With HSE06 hybrid DFT, we obtain for ZnAl₅ [Cmmm] a calculated electronic band gap of 0.0 eV.

With r2SCAN meta-GGA, we obtain for MnIr₃Ga₄ [Im3̄m] (remark: not the ground state) a calculated electronic band gap of 0.0 eV.

With DFT-LDA, we obtain for TiSnPtS₆ [P3m1] a calculated electronic band gap of 0.2 eV.

With LAK, we obtain for Ti₃Mo [Immm] a calculated electronic band gap of 0.0 eV.

With r2SCAN meta-GGA, we obtain for Rh₂RuAl₄ [R3m] (biaxial ε_∥ = +2%, (0001) plane) a calculated electronic band gap of 0.0 eV.

With HSE12, we obtain for ordered Sr₀.₅Ca₀.₅Ti₂O₅ [P1] (biaxial ε_∥ = -2%, (100) plane) a calculated electronic band gap of 5.1 eV.

With LDA+U, we obtain for cubic strontium nickel tungstate a calculated electronic band gap of 2.7 eV. As measured, Sr2NiWO6 (I4/m) has a band gap of 3.17 eV (powder, diffuse reflectance).

With PBEsol+U, we obtain for Li₂PbMnCl₆ [P1̄] (parallel magnetic moments) a calculated electronic band gap of 3.2 eV.

With DFT (PBEsol), we obtain for NpOSe [P4/nmm] (under uniaxial strain of +2.4% in the [100] direction) (remark: doubtful) a calculated electronic band gap of 0.0 eV.

Calculations on Mn2CoIn [F-43m] (+2.4% biaxial strain in the (001) plane) with rSCAN (remark: doubtful) yield a calculated electronic band gap of 0.0 eV.

Calculations on Rb₂PdSSe [Cm] with HSE06 hybrid DFT yield a calculated electronic band gap of 2.1 eV.

With HSE06 hybrid DFT, we obtain for KCuGaF₆ [C2] a calculated electronic band gap of 4.7 eV.

With r2SCAN meta-GGA, we obtain for Ba₃SrNb₂O₉ [P3̄m1] (shear strain of +2.25% between the [0001] and [112̄0] directions) a calculated electronic band gap of 3.4 eV.

Calculations on C₁₂H₂₄N₂S₂ [P1̄] with HSE06+D3 yield a calculated electronic band gap of 3.0 eV.

With PBEsol+DMFT, we obtain for In3VO7 [R3m] a calculated electronic band gap of 4.2 eV.

Calculations on CuAl₃ [Pm3̄m] with SCAN yield a calculated electronic band gap of 0.0 eV.

With DFT (PBEsol), we obtain for Cs₃SbBr₆ [Fm3̄m] a calculated electronic band gap of 2.8 eV.

With r2SCAN+D3(BJ), we obtain for ordered Sc₂Se₁.₅Te₁.₅ [R3̄m] (biaxial ε_∥ = +0.75%, (0001) plane) a calculated electronic band gap of 0.7 eV.

Calculations on Mg₂Sc₆O [Fm3̄m] (-3.6% (001) biaxial strain, out-of-plane dimension fixed) with AM05 yield a calculated electronic band gap of 0.0 eV.

With HSE06 hybrid DFT, we obtain for LaNiO₆I [P312] a calculated electronic band gap of 4.1 eV.

With QSGW, we obtain for Ba₂BiSbO₆ [R3̄] (biaxial ε_∥ = +1%, (0001) plane) a calculated electronic band gap of 3.8 eV.

With SOGGA, we obtain for Au3In [Pmmn] a calculated electronic band gap of 0.0 eV.

With HSE06 hybrid DFT, we obtain for H₂Ca₂O₃ [P3̄m1] (under uniaxial strain of -0.8% in the [112̄0] direction) a calculated electronic band gap of 5.7 eV.

Calculations on delta-gallium monoselenide [P6₃mc] (shear strain of +4.5% between the [11̄00] and [112̄0] directions) with r2SCAN+D3(BJ) yield a calculated electronic band gap of 1.3 eV. Experimentally, GaSe (P63mc) has a band gap of 2.3 eV (film, 3 layers, 77 K, scanning tunnelling spectroscopy).

Calculations on ordered YAl₁.₅In₀.₅N₃ [P1] with HSE06 hybrid DFT yield a calculated electronic band gap of 3.3 eV.

With r2SCAN meta-GGA, we obtain for MgCd4S4Se [Imm2] a calculated electronic band gap of 1.7 eV.

Calculations on ordered VS₀.₄Se₀.₈Te₀.₈ [P3m1] with PBEsol+DMFT yield a calculated electronic band gap of 0.0 eV.

With HSE06+D3, we obtain for SbS₂ [C2/m] a calculated electronic band gap of 1.6 eV.

With HSE06 hybrid DFT, we obtain for Ti4CoCu3 [I4mm] (+1.6% biaxial strain in the (001) plane, other dimensions held) a calculated electronic band gap of 0.0 eV.

With DFT (PBEsol), we obtain for Mg₆S₃Se₂Te [R3m] a calculated electronic band gap of 1.3 eV.

Calculations on Pb2Ge3C [Cm] (at 8 GPa) with DFT-LDA yield a calculated electronic band gap of 0.0 eV.

With BEEF-vdW, we obtain for Ba2WCuO6 [I4/mmm] (+1% biaxial strain in the (001) plane) a calculated electronic band gap of 0.0 eV.